{"compound": "Mg6Sb3As", "space_group": "Cm", "method": "PET-MAD-S 1.6 (machine-learned potential)", "highest zone-centre vibration of the computed cell [cm⁻¹]": 314.2}
{"compound": "ordered GaTe0.5Se0.5", "space_group": "R3m, no. 160", "system": "2D sheet, 2 layers", "method": "HSE06@PBE", "calculated smallest direct gap [eV]": 1.563, "experiment": "GaTe0.5Se0.5 (alloy, monoclinic, C2/m): band gap 1.8 eV (nanostructure, photoluminescence)"}
{"compound": "nickel(II) orthosilicate spinel", "system": "neutral antisite silicon on the nickel sublattice (Si_Ni), 28-atom cell", "method": "GGA-PBE", "mean outward shift of the defect site's first shell of neighbours [Å]": -0.228, "largest shift of a host atom [Å]": 0.323}
{"compound": "CsBi2", "space_group": "Fd-3m, no. 227", "system": "lead at the bismuth position (Pb_Bi), 1 in 16", "method": "DFT-LDA", "density of states within about 0.4 eV of the Fermi level [states/eV per atom]": 0.466}
{"compound": "Hg2PBr", "space_group": "R3m, no. 160", "system": "(11-20)-oriented surface, 4.3 Å film", "method": "GGA-PBEsol", "mean distance to the nearest neighbour [Å]": 2.480, "distance between the film's outermost nuclei [Å]": 3.083, "shortest distance between two atoms [Å]": 2.418}
{"compound": "Hf3S3TeSe2", "space_group": "C2/m", "method": "PBE+D3(BJ)", "density [g/cm³]": 7.128, "mean distance to the nearest neighbour [Å]": 2.620, "lattice constant a [Å]": 6.367, "lattice constant b [Å]": 11.03, "lattice constant c [Å]": 12.18, "β of the conventional cell [°]": 90.05}
{"compound": "V2TaMoC4", "space_group": "C2/m, no. 12", "method": "PET-OMAD-S (machine-learned potential)", "energy of formation [eV per atom]": -0.41}
{"compound": "In2GaP3", "space_group": "P3m1", "system": "Si substituting for P (site 5 of 6), 16.7% Si", "method": "r2SCAN meta-GGA", "remark": "doubtful", "net spin moment of the cell [μB]": 0.113, "largest spin moment on one atom [μB]": 0.037}
{"compound": "TiO2", "space_group": "Pnma", "system": "(001) surface, 18.1 Å film", "method": "GGA-PBE", "ionization potential [eV]": 6.59, "experiment": "TiO2 (P42/mnm): ionisation energy 7.36 eV (single crystal, (001) face, photoelectron spectroscopy)"}
{"compound": "zirconium mononitride", "space_group": "Immm, no. 71", "system": "hafnium at the zirconium position (Hf_Zr), under +3% of biaxial strain in the (110) plane, 12.5% Hf", "method": "GGA-PBEsol", "lattice constant a [Å]": 3.152, "lattice constant b [Å]": 3.315, "lattice constant c [Å]": 4.689, "mean distance from the doped site to its 6 nearest neighbours [Å]": 2.277, "change in volume per atom [%]": -0.046}
{"compound": "CoNi4Cu", "space_group": "Cm, no. 8", "method": "rSCAN", "net moment [μB per atom]": 0.75}
{"compound": "RuPtAl2", "space_group": "Fm-3m, no. 225", "method": "r2SCAN meta-GGA", "lattice constant a [Å]": 6.007}
{"compound": "ordered AlP0.5As0.5", "space_group": "P3m1, no. 156", "system": "(11-20)-oriented surface, 11.8 Å film", "method": "r2SCAN meta-GGA", "electron affinity [eV]": 3.83}
{"compound": "MnNiCl4", "space_group": "Cmmm, no. 65", "system": "lithium at the nickel position (Li_Ni), 1 in 4", "method": "GGA-PBE", "lattice constant a [Å]": 8.247, "lattice constant b [Å]": 8.437, "lattice constant c [Å]": 3.606, "mean distance from the doped site to its 6 nearest neighbours [Å]": 2.540, "change in volume per atom [%]": 0.815}
{"compound": "Tl3AsSeS2", "space_group": "Cm, no. 8", "method": "PET-OMAD-S (machine-learned potential)", "volume [Å³ per atom]": 26.5}
{"compound": "bismuth(III) telluride", "space_group": "R-3m, no. 166", "system": "2D sheet, 3 layers", "method": "PBE+rVV10L", "ionization potential [eV]": 5.04, "experiment": "Bi2Te3 (R-3m): ionisation energy 5.3 eV (photoemission threshold)"}